DFT results

DFT (LDA) run on HfTeSe4 [C2/m] finished: directionally averaged hole effective mass (harmonic mean) = 0.159 m₀, Voigt–Reuss–Hill shear modulus = 28.74 GPa, E_Hill = 71.38 GPa, VRH Poisson's ratio = 0.242
rev-vdW-DF2 run on HfPtTe4 [C2/m] finished: formation energy from the elements = -0.47 eV atom⁻¹
DFT (r2SCAN) run on MgTaCo2 [Fm-3m], in the MgTaRu2 lattice finished: incompressibility = 98 GPa
DFT (PBEsol) run on Fe2Pd9Bi [I4/mmm] (remark: not the ground state) finished: DOS within ~0.4 eV of EF = 0.907 states/eV per atom, spin polarization near the Fermi level = -46.44 %, maximum site-projected spin moment = 3.393 μB
DD-r2SCANH+SOC run on C4H4I2ZnN2 [C2/c] finished: calculated energy gap = 3.44 eV
hybrid DFT (HSE06) run on ordered MgAs0.5P3.5 [P1], uniaxially strained by -1% along [001] finished: longest center-to-vertex distance in the Mg coordination polyhedron = 2.929 Å, mean transverse strain ε_trans = 0.259 %
LDA (VWN) run on PrScSb [I4/mmm] finished: DOS within ~0.2 eV of EF = 5.140 states/eV per atom, spin polarization near the Fermi level = 73.82 %, maximum site-projected spin moment = 2.364 μB
DFT (r2SCAN) run on FeCu2Au [R-3m], on the lattice of FePd2Au finished: net magnetic moment μ = 0.78 μ_B/atom
rVV10 run on ZrSiC2 [P3m1], +1.5% biaxial strain in the (0001) plane finished: calculated minimum direct energy gap = 0.566 eV
rev-vdW-DF2 run on MoSe2 [P21/m], -3.6% biaxial strain in the (001) plane finished: volume per atom = 20.7 Å³/atom
DFT (r2SCAN) run on KSrBi [P4/nmm] finished: formation energy from the elements = -0.85 eV atom⁻¹
DFT (PBEsol) run on Co2Pt [Cm] finished: cell length a = 9.453 Å, lattice parameter b = 2.627 Å, unit cell dimension c = 6.115 Å, calculated density = 14.12 g/cc, average distance from each atom to its closest neighbor = 2.521 Å, lattice parameter β (conventional cell) = 104.3 deg
DFT (r2SCAN) run on LiVPO [Pmma] finished: formation energy from the elements = -1.50 eV atom⁻¹
DSH run on Ba2SnTe3 [C2/c], at 4.5 GPa finished: calculated minimum direct energy gap = 2.075 eV
HSE06+D3 run on Sr2SOCl2 [C2] (remark: doubtful) finished: directionally averaged hole effective mass (harmonic mean) = 2.062 m₀
hybrid DFT (HSE06) run on Sn6C5Si5 [P3m1] (remark: doubtful: it includes the strain energy of another functional's geometry) finished: formation energy from the elements = 0.71 eV atom⁻¹
evGW0@r2SCAN run on HIrS2 [Pmn21] finished: calculated energy gap = 1.67 eV
mBEEF run on MgNb3Ir2NiIn2 [Amm2], in the MgZr3Ir2NiIn2 lattice finished: DOS within ~0.2 eV of EF = 0.683 states/eV per atom
DFT (r2SCAN) run on Nb2WCo5 [Imm2] finished: calculated density = 10.94 g/cc, average distance from each atom to its closest neighbor = 2.522 Å, cell length a = 3.611 Å, lattice parameter b = 3.665 Å, unit cell dimension c = 15.24 Å, average nearest-neighbor distance at the 8-coordinate Co site = 2.568 Å
WC run on NpRu2Si2 [I4/mmm] finished: DOS within ~0.2 eV of EF = 2.053 states/eV per atom, spin polarization near the Fermi level = 73.89 %, maximum site-projected spin moment = 3.303 μB; vs measured: ordered moment = 1.5 μB (for Np)
DFT (PBEsol) run on Ca4Ni4Si3Ge [R3], in the Ca4Pt4Si3Ge lattice finished: calculated energy gap = 0.00 eV
DFT (PBEsol) run on ZnPbSeTe [P3m1] finished: calculated minimum direct energy gap = 0.813 eV
DFT (PBEsol) run on V2Pd3Au3 [Fmmm] finished: formation energy from the elements = -0.09 eV atom⁻¹
AK13 run on Y3ScO6 [R3], uniaxially strained by -0.8% along [0001] (remark: doubtful) finished: directionally averaged hole effective mass (harmonic mean) = 2.873 m₀